compound & space group & method & volume [Å³/atom] & expt. \\
\hline
KLaTi$_{2}$O$_{6}$ & Imm2, #44 & HSE & 11.8 & - \\
Ca$_{2}$N$_{2}$Cl & C2/c, #15 & HSE & 17.1 & - \\
SnO$_{2}$ & P4$_{2}$/nmc, #137 & r²SCAN & 11.4 & SnO2 (P42/mnm): volume = 11.92 Å³/atom (diffraction) \\
Rb$_{2}$Na$_{2}$Mg$_{3}$ZnAs$_{4}$ & Fmm2, #42 & vdW-DF2 & 28.3 & - \\